Computed values

monoclinic MnNiK₂Cl₆ in P2₁/c, monoclinic | r2SCAN+U+rVV10 | computed band gap 2.6 eV
hexagonal PdSrLiH₃ in P6₃/mmc, hexagonal | HSE06 | computed band gap 2.0 eV
monoclinic Ti₃AlN₅ in Cm, monoclinic | HSE06 | computed band gap 2.0 eV
orthorhombic SnLa₂O₂S₃ in Pnma, orthorhombic | HSE06 | computed band gap 2.8 eV
monoclinic Li₂SiP₂ in Cc, monoclinic | DD-r2SCANH | computed band gap 2.6 eV
hexagonal BiAgCa in P6₃mc, hexagonal | HSE06 | computed band gap 0.1 eV
cubic HgRbCs₂F₆ in Fm3̄m, cubic | r2SCAN | computed band gap 0.1 eV
trigonal rubidium hexafluorozirconate in P3̄m1, trigonal | HSE06 | computed band gap 9.2 eV
tetragonal InLiI₂ in I4/mcm, tetragonal | HSE06 | computed band gap 1.3 eV
hexagonal ScTlS₂ in P6₃/mmc, hexagonal | PBE | computed band gap 0.9 eV [observed: band gap 1.51 eV (optical)]
cubic perovskite cesium calcium bromide, start: r²SCAN | GW (G₀W₀@r2SCAN) | computed band gap 7.3 eV
Gd4BiO4Br in P42/mmc | r2SCAN | computed band gap 0.1 eV
ScOBr in Pmmn | an optimally tuned hybrid with spin-orbit coupling | computed band gap 6.6 eV
orthorhombic yttrium orthoaluminate in Pnma, orthorhombic | r2SCAN | computed band gap 6.3 eV
triclinic VMnO₃ in P1, triclinic | HSE06 | computed band gap 2.0 eV
monoclinic SnLi₂Se₃ in Cc, monoclinic | r2SCAN | computed band gap 1.7 eV
monoclinic TeSe₂ in C2, monoclinic | HSE06 | computed band gap 1.2 eV
orthorhombic GaInCs₂H₄ in Pmma, orthorhombic | HSE06 | computed band gap 0.9 eV
hexagonal Sn₆Mn₆Li in P6/mmm, hexagonal | r2SCAN | computed band gap 0.0 eV
triclinic Cr₂NaCl₆ in P1, triclinic | r2SCAN+U | computed band gap 0.1 eV
Na2ZnSiTe4 in I-4 | HSEsol | computed band gap 2.4 eV
LuCuP2Se6 in P31c | HSE06 | computed band gap 2.5 eV
hexagonal Cu₃Zr₅ in P6₃/mcm, hexagonal | r2SCAN | computed band gap 0.0 eV
cubic ordered TiTa₀.₅Nb₀.₅ in F4̄3m, cubic | PBE | computed band gap 0.0 eV
tetragonal triiron tetraselenide in P4̄2m, tetragonal | r2SCAN | computed band gap 0.5 eV [observed: Fe3Se4 (C2/m): band gap 0 eV (metallic, no gap)]
CsBSe3 in P21/c | PBE | computed band gap 1.6 eV
orthorhombic FeNiCl₄ in Imma, orthorhombic | PBE | computed band gap 0.0 eV
hexagonal lanthanum iodide in P6₃/mmc, hexagonal | HSE06+D3 | computed band gap 2.4 eV [observed: LaI3 (Cmcm): band gap 3.3 eV]
FePO4 in P6422 | r2SCAN+U | computed band gap 3.0 eV
double perovskite MgBa₂TeO₆ | r2SCANh | computed band gap 4.0 eV
CsHgSbSe3 in Cmcm | r2SCAN | computed band gap 0.7 eV [observed: band gap 1.6 eV (powder, diffuse reflectance)]
CaBeH4 in I41/a | PBE0 | computed band gap 4.7 eV